Q: What does LDA (VWN) give for beta-InSe (-4.5% biaxial strain in the (0001) plane)?
A: The computed band gap is 0.90 eV.
In the lab, unstrained InSe (P63/mmc) shows a band gap of 1.34 eV (12 K, photoluminescence).

Q: What does SevenNet-0 (machine-learned potential) give for Ni4O5Zn in Immm, no. 71 (+1% biaxial strain in the (001) plane)?
A: The strain energy per atom is 1.617 meV atom⁻¹ and the ⟨σ∥⟩ (tension positive) is 2.705 GPa.

Task: estimate the GGA-PBEsol result for Bi6NaY in P4/mmm, no. 123 (at 3 GPa).
Answer: density of states N(E) averaged over approximately EF ± 0.2 eV 0.459 states/eV per atom

Q: What does GGA-PBEsol give for As3BGaIn in P3m1, no. 156 (on the lattice of InGaBP3)?
A: The computed band gap is 0.00 eV.

Task: estimate the GGA-PBEsol result for Ge3Si7VW4 in Cm, no. 8 (-1.2% biaxial strain in the (100) plane).
Answer: atomic volume 13.4 Å³ per atom

Q: What does r²SCAN give for cubic perovskite CsF3Mg (+3% uniaxial strain along [111])?
A: The me* is 0.44 mₑ.

Q: What does r²SCAN give for In3N4Zr in Pm-3m, no. 221?
A: The E_f is -0.28 eV/atom.

Q: What does GGA-PBE give for TmCo4Sn8 in I4/mmm?
A: The atomic volume is 19.8 Å³ per atom.

Q: What does GFN1-xTB (tight binding) give for C6HfSi5 in P3m1, no. 156 (remark: without LO-TO splitting)?
A: The highest optical phonon frequency at Γ is 857 1/cm.

Task: estimate the RPBE result for a 2D slab of OSn (+1.6% uniaxial strain in its plane, at right angles to a shortest lattice vector).
Answer: strain energy per atom -0.028 meV atom⁻¹ and uniaxial membrane stress (negative in compression) -0.014 N/m

Task: estimate the GGA-PBEsol result for Fe4ScY in F-43m, no. 216.
Answer: a-axis lattice constant 6.984 angstrom, theoretical density 6.964 g/cm^3 and nearest-neighbor distance averaged over all atoms 2.605 angstrom

Q: What does PBEsol+D3 give for InSb in Pmmn?
A: The density of states N(E) averaged over approximately EF ± 0.2 eV is 0.432 states/eV per atom and the mean carrier speed at the Fermi energy is 10.02 10⁵ m/s.

Task: estimate the PET-OMat-S (machine-learned potential) result for CHf2N6Zr5 in Cm, no. 8 (-1.2% biaxial strain in the (001) plane).
Answer: strain energy per atom 4.849 meV atom⁻¹ and ⟨σ∥⟩ (tension positive) -5.454 GPa

Task: estimate the MACE-MPA-0+D3(BJ) (machine-learned potential) result for As6Ga5In in P3m1, no. 156.
Answer: isotropic shear modulus μ (Hill approximation) 30.40 GPa, modulus of elasticity (Hill average) 79.53 GPa, single-crystal elastic constant C11 110.5 GPa, single-crystal elastic constant C12 53.48 GPa, single-crystal elastic constant C13 36.64 GPa and single-crystal elastic constant C33 148.0 GPa

Task: estimate the PET-MAD-S 1.6 (machine-learned potential) result for S2Se3TeZn6 in P3m1, no. 156.
Answer: atomic volume 22.6 Å³ per atom

Task: estimate the RPBE result for La2RuAlO6 in P4/mmm (remark: doubtful: it includes the strain energy of another functional's geometry).
Answer: E_f -2.39 eV/atom

Task: estimate the SevenNet-0 (machine-learned potential) result for cubic NaO3Ta in Pm-3m, no. 221 (+3% biaxial strain in the (001) plane, other dimensions held).
Answer: strain energy per atom 32.80 meV atom⁻¹ and ⟨σ∥⟩ (tension positive) 13.00 GPa

Task: estimate the MS2 result for BFeMo in P-62m, no. 189.
Answer: total magnetic moment per atom 0.44 Bohr magnetons per atom

Q: What does optB88-vdW give for HfTiTaN3 in P-3m1 (P-3m1 order with 0% unlike pairs)?
A: The density of states N(E) averaged over approximately EF ± 0.4 eV is 0.381 states/eV per atom.

Task: estimate the WC result for β1-Ni3Si (at 10 GPa) (remark: doubtful).
Answer: density of states N(E) averaged over approximately EF ± 0.2 eV 0.433 states/eV per atom

Task: estimate the r²SCAN result for a 2D slab of Bi2Se2Te.
Answer: computed band gap 1.56 eV

Q: What does PET-OMat-S (machine-learned potential) give for 2H-AlN (+1.6% uniaxial strain along [0001], other dimensions held)?
A: The strain energy per atom is 3.021 meV atom⁻¹ and the uniaxial stress (tension positive) is 5.726 GPa.

Q: What does GGA-PBEsol give for AsLiO3 in R-3c, no. 167 (+1% biaxial strain in the (0001) plane)?
A: The a-axis lattice constant is 5.167 angstrom, the lattice constant c is 14.53 angstrom, the theoretical density is 3.853 g/cm^3, the nearest-neighbor distance averaged over all atoms is 1.759 angstrom, the shortest Li nearest-neighbour distance is 2.128 angstrom and the largest Li–ligand distance in the first coordination shell is 2.128 angstrom.
As measured, unstrained AsLiO3 (C2/c) has a density of 3.66 g/cm³ (single crystal, pycnometry).

Task: estimate the GGA-PBE result for O2Ti in Fd-3m, no. 227 (+2.4% biaxial strain in the (001) plane).
Answer: me* 0.99 mₑ
When unstrained O2Ti (anatase, I41/amd) is measured, the electron mass is 1 m_e (smallest effective mass, slightly oxygen-deficient).

Q: What does GGA-PBE give for NiCu4Zn5 in P4/mmm (+0.8% biaxial strain in the (001) plane)?
A: The ε⊥ (normal to the (001) plane) is -1.168 %.

Q: What does PET-OMat-S (machine-learned potential) give for NiPdSi in Amm2, no. 38?
A: The E_f is -0.56 eV/atom.

Q: What does GGA-PBEsol give for CaSb2 in P21/m?
A: The E_f is -0.66 eV/atom.

Task: estimate the LDA result for ordered Sn0.5Ge0.5F4 in C2/m, no. 12 (+1% uniaxial strain along [010]).
Answer: strain energy per atom 1.054 meV atom⁻¹ and uniaxial stress (tension positive) 2.912 GPa

Task: estimate the HSEsol result for InS in P6_3/mmc, no. 194.
Answer: computed minimum direct band gap 1.534 eV
In experiments on InS (orthorhombic, Pnnm), the smallest direct gap is 2.58 eV (single crystal, 10 K, optical absorption).

Task: estimate the PET-OMat-S (machine-learned potential) result for HfSi5C5Sn in P3m1.
Answer: E_f 0.13 eV/atom

Task: estimate the PBE+U result for AgCr3O6 in C2/m, no. 12.
Answer: a-axis lattice constant 5.083 angstrom, length of lattice vector b 9.036 angstrom, lattice constant c 6.452 angstrom and lattice angle β of the conventional cell 104.2 °

Q: What does GGA-PBEsol give for BaBiClMg in P4/nmm, no. 129 (at 1 GPa)?
A: The atomic volume is 34.1 Å³ per atom.